First-principles data

Crystal & Symmetry & System & Theory & Remark & Result & lab value \\
\hline
zinc-blende aluminum nitride & - & - & rev-vdW-DF2 & - & Hill-averaged shear modulus G$_{H}$ 120.7 GPa; aggregate Young's modulus Y (VRH) 300.8 GPa; elastic stiffness coefficient c$_{11}$ 286.1 GPa; elastic stiffness coefficient c$_{12}$ 153.3 GPa; elastic stiffness coefficient c$_{44}$ 179.9 GPa & AlN (P63mc): shear modulus = 135 GPa (isotropic average of measured elastic constants); AlN (hexagonal, P63mc): Young's modulus = 310 GPa \\
NiAl$_{2}$B$_{6}$ & C2/m, #12 & - & MACE-MPA-0 (machine-learned potential) & - & Hill-averaged shear modulus G$_{H}$ 45.49 GPa; aggregate Young's modulus Y (VRH) 127.8 GPa & - \\
MnVAsSb & P3m1, #156 & - & PET-OMat-S (machine-learned potential) & - & Hill-averaged shear modulus G$_{H}$ 37.45 GPa; aggregate Young's modulus Y (VRH) 94.79 GPa; elastic stiffness coefficient c$_{11}$ 85.84 GPa; elastic stiffness coefficient c$_{12}$ 39.08 GPa; elastic stiffness coefficient c$_{13}$ 74.18 GPa; elastic stiffness coefficient c$_{33}$ 132.1 GPa & - \\
Mg$_{2}$CdZnTe$_{4}$ & Cm, #8 & - & PET-OMAD-S (machine-learned potential) & - & Hill-averaged shear modulus G$_{H}$ 13.66 GPa; aggregate Young's modulus Y (VRH) 36.63 GPa; maximum phonon frequency at Γ (simulation cell) 270.1 cm⁻¹; relative energy vs. the Pm ordering with 46% heteroatomic pairs -0.066 meV/atom & - \\
aluminum arsenide & - & - & DFT-PBEsol & - & Hill-averaged shear modulus G$_{H}$ 39.51 GPa; aggregate Young's modulus Y (VRH) 100.2 GPa; energy relative to wurtzite -4.81 meV/atom; Voigt-Reuss-Hill Poisson ratio ν$_{VRH}$ 0.269; Vickers hardness (empirical model) 5.965 GPa & shear modulus = 44 GPa, Young's modulus = 116 GPa, Poisson's ratio = 0.26 (zincblende), microindentation hardness = 5 GPa (sphalerite, 50 g load) \\
Hf$_{5}$NbC$_{3}$N$_{3}$ & P3m1, #156 & - & MACE-MPA-0 (machine-learned potential) & - & Hill-averaged shear modulus G$_{H}$ 168.1 GPa; aggregate Young's modulus Y (VRH) 417.4 GPa; elastic stiffness coefficient c$_{11}$ 496.2 GPa; elastic stiffness coefficient c$_{12}$ 166.9 GPa; elastic stiffness coefficient c$_{13}$ 155.2 GPa; elastic stiffness coefficient c$_{33}$ 473.1 GPa & - \\
Sc$_{2}$YN$_{3}$ & Immm, #71 & - & PET-OMat-S (machine-learned potential) & - & Hill-averaged shear modulus G$_{H}$ 133.8 GPa; aggregate Young's modulus Y (VRH) 319.7 GPa; Voigt-Reuss-Hill Poisson ratio ν$_{VRH}$ 0.195; longitudinal sound speed in the polycrystalline material 8.538 km/s; v$_{t}$ (polycrystal) 5.258 km/s; θ$_{D}$ from the mean sound velocity 741.7 K & - \\
rock-salt scandium nitride & Fm-3m, #225 & - & DFT (LDA) & - & Hill-averaged shear modulus G$_{H}$ 171.4 GPa; aggregate Young's modulus Y (VRH) 408.0 GPa; elastic stiffness coefficient c$_{11}$ 442.5 GPa; elastic stiffness coefficient c$_{12}$ 107.9 GPa; elastic stiffness coefficient c$_{44}$ 174.2 GPa; Voigt-Reuss-Hill Poisson ratio ν$_{VRH}$ 0.190 & - \\
SnGeSi$_{2}$O$_{8}$ & P2/m, #10 & - & SevenNet-l3i5 (machine-learned potential) & - & Hill-averaged shear modulus G$_{H}$ 140.1 GPa; aggregate Young's modulus Y (VRH) 348.9 GPa & - \\
indium arsenide & - & - & GFN1-xTB (tight binding) & - & Hill-averaged shear modulus G$_{H}$ 13.84 GPa; aggregate Young's modulus Y (VRH) 38.15 GPa; energy relative to wurtzite 3.03 meV/atom & shear modulus = 29.5 GPa (isotropic average of measured elastic constants), Young's modulus = 74 GPa \\
Tl$_{2}$Te$_{5}$ & I4/m, #87 & - & DFT-PBEsol & - & Hill-averaged shear modulus G$_{H}$ 10.93 GPa; aggregate Young's modulus Y (VRH) 27.48 GPa; elastic stiffness coefficient c$_{11}$ 38.21 GPa; elastic stiffness coefficient c$_{12}$ 5.64 GPa; elastic stiffness coefficient c$_{13}$ 9.81 GPa; elastic stiffness coefficient c$_{33}$ 44.22 GPa & - \\
TaMo$_{2}$N$_{3}$ & P-3m1, #164 & - & PET-MAD-S 1.6 (machine-learned potential) & - & Hill-averaged shear modulus G$_{H}$ 176.6 GPa; aggregate Young's modulus Y (VRH) 440.8 GPa; energy difference ΔE with respect to the P-6m2 ordered configuration -3.429 meV/atom & - \\
AuIn3 & C2/m & - & PET-OMat-S (machine-learned potential) & doubtful & Hill-averaged shear modulus G$_{H}$ 8.29 GPa; aggregate Young's modulus Y (VRH) 23.23 GPa; Voigt-Reuss-Hill Poisson ratio ν$_{VRH}$ 0.401; longitudinal sound speed in the polycrystalline material 2.396 km/s; v$_{t}$ (polycrystal) 0.974 km/s; θ$_{D}$ from the mean sound velocity 111.2 K & - \\
CoFePtNi9 & P4mm & - & MACE-MPA-0 (machine-learned potential) & - & Hill-averaged shear modulus G$_{H}$ 100.1 GPa; aggregate Young's modulus Y (VRH) 260.2 GPa; elastic stiffness coefficient c$_{11}$ 301.1 GPa; elastic stiffness coefficient c$_{12}$ 173.5 GPa; elastic stiffness coefficient c$_{13}$ 172.5 GPa; elastic stiffness coefficient c$_{33}$ 310.5 GPa & - \\
In$_{2}$NP & P-4m2, #115 & - & DFT (LDA) & - & Hill-averaged shear modulus G$_{H}$ 37.42 GPa; aggregate Young's modulus Y (VRH) 99.51 GPa; elastic stiffness coefficient c$_{11}$ 162.8 GPa; elastic stiffness coefficient c$_{12}$ 52.34 GPa; elastic stiffness coefficient c$_{13}$ 80.00 GPa; elastic stiffness coefficient c$_{33}$ 126.1 GPa & - \\
gallium arsenide & P6$_{3}$mc, #186 & at the lattice parameters of InAs & GFN1-xTB (tight binding) & - & Hill-averaged shear modulus G$_{H}$ 23.21 GPa; aggregate Young's modulus Y (VRH) 53.53 GPa; elastic stiffness coefficient c$_{11}$ 58.59 GPa; elastic stiffness coefficient c$_{12}$ 11.61 GPa; elastic stiffness coefficient c$_{13}$ 7.06 GPa; elastic stiffness coefficient c$_{33}$ 62.84 GPa & unstrained GaAs (F-43m): shear modulus = 48.7 GPa, Young's modulus = 117 GPa \\